Calculated properties

Crystal & Space group & Case & Method & Mean atomic volume [Å³/atom] & measured \\
\hline
CuGaI4 & I-4, #82 & at 0.5 GPa & r2SCAN+SOC & 36.1 & CuGaI4 (I-4) at ambient pressure: volume = 35.91 Å³/atom (diffraction) \\
PtRhB2 & I-4m2 & at 3 GPa & PBEsol & 13.0 & - \\
TiNbSe4 & P2/m, #10 & -1% biaxial strain in the (001) plane & rVV10 & 22.3 & - \\
AgHg2InS4 & I-42m & +3% uniaxial strain along [001] & LDA & 24.1 & - \\
GaB2N2P & I-4m2, #119 & - & LDA & 9.3 & - \\
geikielite (MgTiO3) & R-3 & -1.2% uniaxial strain along [1-100] & r2SCAN & 10.2 & unstrained MgTiO3 (R-3): volume = 10.25 Å³/atom (diffraction) \\
PbMnBr2I2 & C2/m, #12 & - & r2SCAN+D3(BJ) & 34.7 & - \\
GaAlS3 & Cc, #9 & +1.5% uniaxial strain along [001] & PBEsol & 21.5 & - \\
palmierite-type Ba3V2O8 & - & - & AM05 & 15.7 & volume = 15.79 Å³/atom (diffraction) \\
Zr2RuAl3 & R-3m, #166 & - & LAK & 17.5 & - \\
HfTaGaC & P-3m1, #164 & +0.5% biaxial strain in the (11-20) plane & HSE06 & 15.3 & - \\
Cs2NaIrCl6 & Fm-3m, #225 & -0.8% uniaxial strain along [110] & PET-OMAD-S (machine-learned potential) & 26.4 & - \\
BaGa2Sb & P4mm & - & AM05 & 28.8 & - \\
LaYAuGe & Amm2 & - & PBEsol & 25.0 & - \\
InAl2GaSb4 & I-4, #82 & - & PBEsol & 30.3 & - \\
Ga2Al2TeSe5 & P1, #1 & - & HSE06 & 27.0 & - \\
β-Ti3Au & Pm-3n & - & PET-OMAD-S (machine-learned potential) & 16.0 & volume = 16.54 Å³/atom (diffraction) \\
YScIn2N4 & C2/m, #12 & +1.2% biaxial strain in the (001) plane & PBEsol & 12.8 & - \\
B1 CdS & - & +1% biaxial strain in the (001) plane & PBEsol & 19.9 & unstrained CdS (F-43m): volume = 24.81 Å³/atom (diffraction) \\
Cd3Zn2Se4Te & Cm, #8 & at 6 GPa & PBEsol & 24.4 & - \\
SnGe5Si2 & R3m, #160 & - & GFN1-xTB (tight binding) & 24.6 & - \\
Y2ZrP3 & I4/mmm, #139 & +0.5% biaxial strain in the (001) plane & r2SCAN+SOC & 21.4 & - \\
MgSc2GeO6 & P-3m1, #164 & +0.8% biaxial strain in the (0001) plane & SevenNet-l3i5 (machine-learned potential) & 12.7 & - \\
Pb3CdTe4 & C2/m, #12 & - & PBEsol & 31.7 & - \\
Ba2SnPbO6 & Fm-3m & - & SevenNet-l3i5 (machine-learned potential) & 15.6 & - \\
Ca2HfZrSb4 & P2/m & - & PET-MAD-S 1.6 (machine-learned potential) & 27.9 & - \\
Zn2SnSiAs4 & I-4, #82 & - & HSE06 & 23.5 & - \\
CsSnF2Br & Cm, #8 & -1.5% uniaxial strain along [010] & PBEsol+D3(BJ) & 26.9 & - \\
PbAsO2I & Cmcm, #63 & - & rSCAN & 20.8 & - \\
PtIr & Pmmn & - & PET-OMAD-S (machine-learned potential) & 14.5 & - \\
Hf2RhCu & P4/mmm, #123 & - & PBEsol & 16.6 & - \\
Pb3SnS4 & R-3m, #166 & - & PET-MAD-S 1.6 (machine-learned potential) & 26.3 & - \\